Simulation summary

crystal & space group & system & method & remark & computed smallest valence-to-conduction band gap at the same k-point [eV] & lab value \\
\hline
cubic TiBaO$_3$ & - & +1.2% (001) biaxial strain & hybrid DFT (HSE06) & - & 3.092 & unstrained TiBaO3 (Pm-3m): band gap 3.41 eV (thermal gap from high-temperature equilibrium conductivity (above 600 C), conductivity minimum vs PO2) \\
B$_6$N$_5$P & R32 & at p = 4 GPa & rSCAN & - & 2.202 & - \\
AlLiNa$_2$H$_6$ & Fm$\bar{3}$m & [110] axis strained uniaxially by +1% & HSE06@PBE & - & 3.855 & - \\
ferroelectric TaLiO$_3$ & - & - & HSE06@PBE & - & 5.679 & smallest direct gap 4.9 eV (298 K) \\
27R-SiC & - & [1$\bar{1}$00] axis strained uniaxially by -2.4% & DFT (PBEsol) & - & 3.007 & unstrained SiC (cubic, F-43m): smallest direct gap 6.0 eV (300 K) \\
MoSnS$_4$ & P$\bar{6}$m2 & - & vdW-DF-C09 & doubtful: the gap is so narrow that the bands may be crossed or inverted & 1.154 & - \\
Al$_3$GaIn$_2$N$_6$ & Cm & - & HSE06@PBE & - & 2.550 & - \\
CSiO$_4$ & F$\bar{4}$3m & - & rSCAN & - & 6.273 & - \\
Al$_2$BiLuO$_6$ & R3 & - & DFT (PBE) & - & 3.067 & - \\
Al$_4$GaInP$_6$ & C222 & - & HSE06@PBE & - & 2.289 & - \\
Al$_2$InSc$_3$N$_6$ & C2 & uniaxial strain ∥ [001]: -3%, transverse dimensions constant & PBE0 & - & 3.647 & - \\
SiO2 & P6422 & - & PBE0@PBE & - & 8.331 & SiO2 (P42/mnm): optical gap 8.75 eV (single crystal, 290 K, optical absorption threshold) \\
W$_2$SeTe$_3$ & P$\bar{6}$m2 & - & DFT-LDA & - & 0.617 & - \\
Na$_4$Br$_3$Cl & Pm$\bar{3}$m & -1% (001) biaxial strain & optB88-vdW & - & 4.557 & - \\
InPS$_4$ & I$\bar{4}$ & +1.5% (100) biaxial strain & DFT (r2SCAN) & - & 2.849 & unstrained InPS4 (I-4): band gap 3.44 eV \\
BSb & F$\bar{4}$3m & - & DFT (r2SCAN) & - & 2.829 & - \\